Simulation summary

## Sn2As2Te5 (#164), I_Te (next to 3 As), substituted fraction x = 1/20
rVV10 results
substitution energy E_sub: -0.25 eV

## La6As2SbP3 (#12)
PBEsol results
V/N: 28.4 Å³/atom

## Mo2NbSSe5 (#8)
LDA results
remark: doubtful: it includes the strain energy of another functional's geometry
ΔHf: -0.87 eV atom⁻¹

## Au4Nb (#166), (10-11) surface, 10.0 Å thin film
r2SCAN results
nearest-neighbor distance averaged over all atoms: 2.794 Å
slab thickness between the outermost nuclei: 9.764 Å
minimum atomic pair distance r_min: 2.719 Å

## ordered PbS0.5Se0.25Te0.25 (#166), (10-10) surface, 6.2 Å thin film
r2SCAN results
E_vac − E_VBM: 4.71 eV

## NbTa2Ge2 (#127)
r2SCAN results
a-axis length: 6.836 Å
c lattice constant: 3.550 Å
density: 12.01 g/cm3
nearest-neighbor distance averaged over all atoms: 2.622 Å
minimum atomic pair distance r_min: 2.596 Å

## Ga2Cu2ScY (#164), (11-20) surface, 6.4 Å thin film
PBEsol results
E_vac − EF: 4.19 eV

## Zr3CoNi2Al3 (P-62m)
HSE12 results
D(E) averaged from about 0.2 eV below to about 0.2 eV above EF: 0.411 states/eV per atom

## antiperovskite CuCo3N, neutral v_N, supercell size: 35 atoms
PBEsol+DMFT results
long-time d-shell moment in the paramagnet (maximum over sites): 0.938 μ_B
largest unscreened (instantaneous) d-shell local moment: 1.653 μ_B

## PdScLiGe (#216)
HLE16 results
remark: doubtful
mean clamped-ion dielectric constant: 25.20
directionally averaged long-wavelength refractive index: 5.020

## ordered Ta0.75Nb0.25Mo (#123), Zr_Ta (site 3 of 3), substituted fraction x = 1/12
GAM results
D(E) averaged from about 0.4 eV below to about 0.4 eV above EF: 0.909 states/eV per atom

## rock-salt YTe (Fm-3m)
r2SCAN results
bulk modulus B: 66 GPa
lab value: bulk modulus = 67 GPa (powder, high-pressure energy-dispersive XRD)